Computed values

HfZrWMo3 [R3m, #160] / DFT-PBEsol / unit-cell edge length a: 5.307 Å / length of lattice vector c: 13.10 Å
GaAlO3 [R3c, #161] / DFT-PBE / mean atomic volume: 9.4 A^3/atom
diamond cubic Si [Fd-3m], (110) surface, 9.6 Å film, hydrogen-capped / PET-MAD-S 1.6 (machine-learned potential) / surface formation energy with respect to the bulk and H2 molecules: 0.241 J m-2
MoGeC2 [P3m1], (11-20) surface, 4.8 Å film / DFT-PBEsol / near-Fermi-level density of states (DOS, window half-width ≈ 0.2 eV): 0.327 states/eV per atom
LiOH, neutral missing O atom (v(O)) in a sheet, 24-atom cell, from the pure elements / PBE+D3(BJ) / defect formation energy: 4.13 eV
MgCd2Zn3O6 [C2, #5] / DFT-PBE / electron effective mass: 0.13 mₑ
Hf3Zr2N5 [R-3m, #166], neutral missing Zr atom (v(Zr)), 30-atom cell, from the pure elements / PET-OMat-S (machine-learned potential) / defect formation energy: 2.47 eV
vacancy-ordered double perovskite Rb2SnCl6 / DFT-PBEsol / mean atomic volume: 28.5 A^3/atom [expt.: volume 28.94 Å³/atom (diffraction)]
SnGe2SeTe2 [Cm], neutral Te vacancy (site 2 of 2), 24-atom cell / DFT-HSE06 / calculated largest energy gap near the Fermi level: 0.502 eV / calculated HOMO-LUMO gap: 0.502 eV
MgGeO3 [C2/m, #12] / DFT-PBEsol / directionally averaged hole effective mass (harmonic mean): 2.843 mₑ / Hill shear modulus: 71.08 GPa / VRH-averaged elastic modulus E: 179.8 GPa / ν_VRH: 0.265 / polycrystalline P-wave velocity: 7.087 km s⁻¹ / polycrystalline transverse sound velocity: 4.008 km s⁻¹ [expt.: MgGeO3 (ilmenite structure, R-3): longitudinal speed of sound 7.97 km/s (polycrystal), transverse speed of sound 4.21 km/s (polycrystal)]
Mn2B [I4/mcm, #140], (101) slab, 8.0 Å film / BLYP (remark: doubtful) / work function φ: 3.93 eV
B1 AgCl / DFT-PBE / mean atomic volume: 22.0 A^3/atom [expt.: volume 21.33 Å³/atom (diffraction)]
In4BAs2Sb3 [Cm], neutral In vacancy (next to 1 As and 3 Sb), 30-atom cell, from the pure elements / DFT-r2SCAN (remark: doubtful: it includes the strain energy of another functional's geometry) / defect formation energy: 1.41 eV
MnP-type NiSi [Pnma, #62], (100) slab, 10.3 Å film / DFT-PBE / work function φ: 4.83 eV [expt.: NiSi (Pnma): work function 4.82 eV]
KLuF4 [R-3m, #166], (11-20) slab, 7.8 Å film / DFT-PBEsol (remark: doubtful) / E_vac − E_VBM: 7.11 eV
MgZnF4 [Cmmm, #65], under -2% of biaxial strain in the (001) plane ({001} on the underlying tetragonal axes) / HSE06@PBE / calculated largest energy gap near the Fermi level: 7.256 eV / calculated HOMO-LUMO gap: 7.256 eV
TiH [Fm-3m, #225], neutral missing Ti atom (v(Ti)), 54-atom cell, H-rich / DFT-PBEsol / defect formation energy: 0.86 eV
AlSb [F-43m, #216], (110) slab, 4.4 Å film / PBE+D3(BJ) / E_vac − E_CBM: 3.51 eV [expt.: electron affinity 3.6 eV (single crystal, (110) face, 300 K)]
CsKH2F4 [I422, #97], neutral antisite Cs on the K sublattice (Cs(K)), under -1.5% of biaxial strain in the (001) plane, 32-atom cell, from the pure elements / MACE-MPA-0 (machine-learned potential) / defect formation energy: -0.07 eV
In2Ga2AlSb5 [C2], Cd substituting for Ga (site 2 of 2), 1 in 6 / PET-OMat-S (machine-learned potential) / substitution energy E_sub: 0.35 eV
Ni3Sn-type ZrNi3, neutral missing Zr atom (v(Zr)), 24-atom cell / SCAN / near-Fermi-level density of states (DOS, window half-width ≈ 0.4 eV): 1.087 states/eV per atom
alpha-GeS / rVV10 / unit-cell edge length a: 10.78 Å / b lattice parameter: 3.723 Å / length of lattice vector c: 4.422 Å / theoretical density: 3.918 g/cm³ / average distance from each atom to its closest neighbor: 2.485 Å / mean spacing of neighbouring layers: 5.391 Å [expt.: a = 10.47, b = 3.641, c = 4.297 Å (diffraction, on the paper's own axes), density 4.2 g/cm³ (orthorhombic, B16 type)]
MgZn2S3 [Cc] / PBE0@PBE / calculated Eg^dir: 4.615 eV
RuPtRh2Ni2 [C2/m, #12] / SevenNet-0 (machine-learned potential) / mean atomic volume: 13.3 A^3/atom